First-principles data

Within PBE+D3(BJ), MoCrO₅S (#6) (under biaxial strain of -0.5% in the (001) plane) (remark: without LO-TO splitting) is found to have a maximum zone-center phonon frequency (no LO-TO splitting) of 1008 1/cm. YCrO3 (R3c) was studied in SevenNet-0 (machine-learned potential) (remark: without LO-TO splitting), where its maximum zone-center phonon frequency (no LO-TO splitting) equals 655 1/cm. Within PET-MAD-S 1.6 (machine-learned potential), PbHgTe₂ (#156) (remark: without LO-TO splitting) is found to have a maximum zone-center phonon frequency (no LO-TO splitting) of 133 1/cm. Within DFT-PBEsol, 3R-silver indium oxide (remark: without LO-TO splitting) is found to have a maximum zone-center phonon frequency (no LO-TO splitting) of 602 1/cm. When it is measured, the highest zone-centre phonon is 614 cm⁻¹ (3-layer polytype, powder, Raman). Within DFT (LDA), a sheet of Al2SeS (+2% biaxial strain in its plane) (remark: without LO-TO splitting) is found to have a maximum zone-center phonon frequency (no LO-TO splitting) of 474 1/cm. ordered AlAs₀.₅Sb₀.₅ (#160) was studied in DFT (LDA) (remark: without LO-TO splitting), where its maximum zone-center phonon frequency (no LO-TO splitting) equals 362 1/cm. Within PET-OMAD-S (machine-learned potential), ordered Hf₀.₅Ti₀.₅Ge (#51) (remark: without LO-TO splitting) is found to have a maximum zone-center phonon frequency (no LO-TO splitting) of 275 1/cm. ordered Cd₀.₅Hg₀.₅S₀.₅Te₀.₅ (#156) (under biaxial strain of +1% in the (0001) plane) was studied in PW91 (remark: without LO-TO splitting), where its maximum zone-center phonon frequency (no LO-TO splitting) equals 249 1/cm.